orthorhombic SrRuO3 (SRO) (Imma), (001) in-plane biaxial strain of +1.5% by GGA-PBEsol => a-axis length 5.569 Å, length of lattice vector b 7.894 Å, length of lattice vector c 5.514 Å, density 6.486 g/cc, ⟨dNN⟩ 2.079 Å, shortest center-to-vertex distance in the Sr coordination polyhedron 2.451 Å [measured: unstrained SrRuO3 (orthorhombic perovskite, Pnma): density = 6518 kg/m³]
quadruple perovskite CaCu3Mn4O12 by PET-OMat-S (machine-learned potential) => cell volume per atom 10 A^3/atom [measured: volume = 9.49 Å³/atom (diffraction)]
alpha-LiAlO2 (R-3m), -1.5% uniaxial strain along [0001], other dimensions held by RPBE => strain-induced change in total energy 1.480 meV atom⁻¹, uniaxial stress σ (positive in tension) -3.749 GPa
tetragonal SrNi2Ge2 (I4/mmm), 6 GPa by GGA-PBEsol => DOS near EF (about ±0.2 eV) 0.654 states/eV per atom
HfO2 (P42/nmc), +2% biaxial strain in the (001) plane by GGA-PBEsol => lowest zone-center optical phonon frequency (negative if imaginary) 47.76 cm⁻¹
HfTi4V2N7 (R3m), -0.75% biaxial strain in the (0001) plane by PET-OMat-S (machine-learned potential) => cell volume per atom 10 A^3/atom
rock-salt NaF (Fm-3m), +3% shear strain between [001] and [110] by GLLB-SC => theoretical lowest direct bandgap 11.98 eV [measured: unstrained NaF (Fm-3m): band gap = 11.9 eV]
211 MAX phase vanadium aluminum carbide, -1.2% strain applied along the [11-20] axis by r2SCAN meta-GGA => cell volume per atom 12 A^3/atom
tetragonal PbSnH4 (P4/nmm) by rVV10 => formation energy from the elements 0.4 eV/atom
orthorhombic LaMnFe (Imma) by MACE-MPA-0 (machine-learned potential) => K0 77 GPa
trigonal Sn2CSi (P3m1), +2.4% strain applied along the [0001] axis by PET-OMat-S (machine-learned potential) => strain-induced change in total energy 4.597 meV atom⁻¹, uniaxial stress σ (positive in tension) 2.730 GPa
Fe3NiB2 (Fmm2), -2% biaxial strain in the (001) plane by DFT-LDA => DOS near EF (about ±0.2 eV) 0.912 states/eV per atom, spin polarization near the Fermi level -29.42 %, largest atomic spin magnetic moment 1.419 μ_B, strain-induced change in total energy 7.881 meV atom⁻¹, mean in-plane stress σ∥ (positive = tensile) -8.499 GPa